r2SCAN gives DyPt3Si2 in C2/m a volume of 16.7 Å³ per atom.
r²SCANh predicts that Ti3Cu4Sn4 in I-42m has a volume of 19.2 Å³ per atom.
r2SCAN predicts that ZnIr2S4 in Fd-3m has a volume of 17.8 Å³ per atom.
r2SCAN gives V4C2H in P-3m1 a volume of 9.5 Å³ per atom.
r2SCAN predicts that Mg5PtV12O36 in C2/m has a volume of 11.1 Å³ per atom.
When AgHgSI (Pmma) is measured, the volume is 29.06 Å³/atom (diffraction). r²SCAN+rVV10 gives AgHgSI in P2_12_12_1 a volume of 28.8 Å³ per atom.
r2SCAN gives Fe10Pt17Al3 in C2 a volume of 14.3 Å³ per atom.
r2SCAN predicts that Ni2Pd in Fd-3m has a volume of 12.1 Å³ per atom.
r²SCAN+rVV10 predicts that NaCa3MnMo3O16 in P-4 has a volume of 12.8 Å³ per atom.
In the lab, Gd2O3 (Ia-3) shows a volume of 15.70 Å³/atom (diffraction). r²SCAN+rVV10 predicts that monoclinic Gd2O3 in C2/m has a volume of 14.3 Å³ per atom.
In experiments on CuSbS2 (Pnma), the volume is 20.70 Å³/atom (diffraction). rev-vdW-DF2 predicts that chalcostibite CuSbS2 has a volume of 20.9 Å³ per atom.
r²SCAN+rVV10 gives Nd3SbTe3 in P2_13 a volume of 30.6 Å³ per atom.
r2SCAN predicts that Ti3HgC2 in P6_3/mmc has a volume of 13.2 Å³ per atom.
r2SCAN gives Pr12Ni6Tl in Im-3 a volume of 27.2 Å³ per atom.
In experiments on CoHPO3·H2O (Pca21), the volume is 10.02 Å³/atom (diffraction). r²SCAN+U+rVV10 predicts that CoHPO3·H2O in Pca2_1 has a volume of 9.8 Å³ per atom.
r2SCAN predicts that CoAl7O12 in R-3 has a volume of 8.5 Å³ per atom.
r²SCAN+rVV10 gives Ag4W9S18I4 in C2 a volume of 22.7 Å³ per atom.
r2SCAN predicts that Li59AuNb12O60 in P2/m has a volume of 9.8 Å³ per atom.
r²SCAN+rVV10 gives TlMgF3 in Fd-3m a volume of 14.7 Å³ per atom.
PBEsol predicts that Hf4Ti2Ta6Re3Au4 in Cmmm has a volume of 17.5 Å³ per atom.
r²SCANh predicts that Mg11PtW12O48 in P2 has a volume of 10.9 Å³ per atom.
r2SCAN gives Ag2In8SbAs6Te3 in C2 a volume of 30.5 Å³ per atom.
PBEsol predicts that Sn4SbTe2 in R-3m has a volume of 31.6 Å³ per atom.
r²SCAN+rVV10 gives Cs4Bi2O5 in C2/m a volume of 26.0 Å³ per atom.